- orthorhombic antimony selenide, geometry from r2SCAN plus rVV10 nonlocal correlation: DD-r²SCANH with spin-orbit coupling calculated direct band gap 1.31 eV; vs experimental value: smallest direct gap = 1.17 eV (orthorhombic, 298 K)
- rock-salt strontium selenide, geometry from r2SCAN plus rVV10 nonlocal correlation: G₀W₀@r²SCAN calculated direct band gap 4.65 eV; vs experimental value: smallest direct gap = 4.47 eV (NaCl type, single crystal, 2 K, direct gap at X point)
- H4B2O4 (P21/c): HSE06 hybrid DFT calculated direct band gap 6.40 eV
- HgCl (I4/mmm), on the r2SCAN+rVV10 structure: evGW0 calculated direct band gap 4.71 eV
- defect chalcopyrite HgIn2Te4 (No. 82): HSE06+D3 calculated direct band gap 1.37 eV; vs experimental value: band gap = 0.86 eV
- chalcopyrite LiInTe2 (I-42d): r²SCAN+rVV10 calculated direct band gap 1.93 eV; vs experimental value: band gap = 1.46 eV (chalcopyrite)
- CsYHgSe3 (Cmcm), on the r2SCAN+rVV10 structure: PBE0 calculated direct band gap 3.01 eV; vs experimental value: band gap = 2.54 eV (single crystal, (001) face, single-crystal optical absorption)
- tungsten hexachloride (WCl6) (No. 148): HSE06, corrected for spin-orbit coupling calculated direct band gap 2.90 eV
- hexagonal perovskite Ba5Ta4O15: PBE0 calculated direct band gap 5.42 eV
- bismoclite (bismuth oxychloride), geometry from r2SCAN plus rVV10 nonlocal correlation: mBJ calculated direct band gap 4.04 eV; vs experimental value: smallest direct gap = 3.5 eV (298 K, optical absorption)
- α-Zn3P2 (P42/nmc): r²SCANh calculated direct band gap 1.21 eV; vs experimental value: band gap = 1.5 eV
- BaNiF4 (Cmc21): r²SCAN+rVV10 calculated direct band gap 3.21 eV
- KAg2PS4 (No. 121): r²SCAN+D3 calculated direct band gap 1.92 eV
- Tl3AsS4 (Pnma): r²SCAN0 calculated direct band gap 3.46 eV; vs experimental value: band gap = 1.8 eV
- TlTaS3 (No. 62), geometry optimized with r2SCAN: PBE0 calculated direct band gap 1.77 eV; vs experimental value: band gap = 0.78 eV (chain structure of edge-sharing double octahedra, powder, optical measurement)
- monoclinic chromium(II) sulfide: r²SCAN0 calculated direct band gap 3.28 eV
- beta-strontium cyanamide: HSEsol calculated direct band gap 5.33 eV
- orthorhombic barium bromide, geometry from r2SCAN plus rVV10 nonlocal correlation: QSGW with the vertex calculated direct band gap 7.25 eV
- alpha-magnesium orthosilicate: HSE06 hybrid DFT calculated direct band gap 6.69 eV; vs experimental value: band gap = 8.8 eV (forsterite)
- K3SmAs2S8 (No. 15), geometry from r2SCAN plus rVV10 nonlocal correlation: DD-RSH-CAM (remark: 4f levels left out) calculated direct band gap 3.97 eV; vs experimental value: band gap = 2.2 eV (UV/vis/NIR spectroscopy)
- fluorite cadmium fluoride: HSE06 hybrid DFT calculated direct band gap 5.71 eV; vs experimental value: smallest direct gap = 8.4 eV
- terbium orthoferrite (TbFeO3) (No. 62): PBE0 (remark: 4f levels left out) calculated direct band gap 4.39 eV
- orthorhombic antimony trisulfide: r²SCANh calculated direct band gap 2.11 eV; vs experimental value: smallest direct gap = 1.72 eV (single crystal, direct, optical absorption)
- demicheleite-(Cl) (bismuth sulfochloride): r²SCAN0 calculated direct band gap 3.75 eV; vs experimental value: band gap = 1.89 eV (SbSI type)
- SrMgSnSe4 (No. 43): DFT (PBE) calculated direct band gap 1.80 eV
- cesium silver bismuth bromide double perovskite: r²SCAN, corrected for spin-orbit coupling calculated direct band gap 1.97 eV; vs experimental value: Cs2AgBiBr6 (Fm-3m): smallest direct gap = 2.5 eV (film, optical absorption)
- Ba2ZnSi2O7 (No. 15): r²SCAN+D3 calculated direct band gap 4.96 eV
- Na2ZnGe2Se6 (I4/mcm): DFT (PBE) calculated direct band gap 1.46 eV
- rock-salt BaS (Fm-3m): rev-vdW-DF2 calculated direct band gap 2.22 eV; vs experimental value: smallest direct gap = 3.94 eV (NaCl structure, 2 K, at X)
- cesium tin iodide (CsSnI3) (No. 62), geometry from r2SCAN plus rVV10 nonlocal correlation: DD-r²SCANH with spin-orbit coupling (remark: it relaxed far from the starting structure) calculated direct band gap 1.01 eV
- CdSiO3 (P21/c): HSE06+D3 calculated direct band gap 4.58 eV; vs experimental value: band gap = 5.1 eV (powder, 10 K, synchrotron UV-VUV luminescence excitation edge)
- KIn(TeO3)2 (Pnma), on the r2SCAN structure: an optimally tuned hybrid with spin-orbit coupling calculated direct band gap 4.91 eV